Computed values

1. zirconium silicon telluride, two-dimensional crystal: r2SCAN (remark: without LO-TO splitting) highest-frequency Γ mode without LO–TO splitting 340 cm^-1
2. AgCd2AlTe4 (space group I-42m): AM05 mean atomic volume 32 Å³ per atom
3. K4Na2SbBi (space group P-6m2): HSE06 electron effective mass 0.11 m_0
4. AgC2Se2O6F6 (space group P-1): r²SCAN+D3(BJ) formation energy from the elements -1.0 eV/atom
5. Co6PdNi (space group Pmm2): r2SCAN net spin moment 1.5 μB/atom
6. Al4N2AsSb (space group P3m1), at 20 GPa: PBEsol density of states within about 0.2 eV of the Fermi energy 0.239 states/eV per atom
7. α-magnesium sesquicarbide, -2% equibiaxial strain in (001): LMBJ electron effective mass 0.52 m_0
8. MgInSnSb (space group P4mm), -1.5% uniaxial strain parallel to [001]: WC calculated VBM–CBM gap 0.0 eV
9. scandium antimonide (space group P63/mmc), initial structure: wurtzite: SevenNet-0 (machine-learned potential) Hill shear modulus 8.82 GPa, Young's modulus (Voigt–Reuss–Hill average) 25.08 GPa, E − E_rocksalt 188.0 meV atom⁻¹, Poisson's ratio (Hill) 0.421
10. TiMoSi2C4 (space group P3m1): MACE-MPA-0 (machine-learned potential) lowest ω_opt(Γ) (< 0 if imaginary) 98.24 cm^-1
11. Nb2Se3 (space group P21/m): HISS density of states within about 0.2 eV of the Fermi energy 0.236 states/eV per atom
12. In3GaAs2Sb2 (space group Fmm2), -1.5% equibiaxial strain in (001): LDA mean atomic volume 29 Å³ per atom
13. Heusler ZrRh2Sn (space group Fm-3m): r2SCAN mean atomic volume 17 Å³ per atom
14. Y3LuS4Te2 (space group P-1), ordered P-1 structure with 43% unlike-atom pairs: r2SCAN formation energy from the elements -2.2 eV/atom
15. MnNiSb2 (space group P-3m1): HSE12 (remark: not the ground state) net spin moment 1.3 μB/atom
16. rocksalt mercury selenide (space group Fm-3m), rock-salt (B1) input geometry: PET-OMat-S (machine-learned potential) mean atomic volume 25 Å³ per atom; vs measured: HgSe (F-43m): volume = 27.98 Å³/atom (diffraction)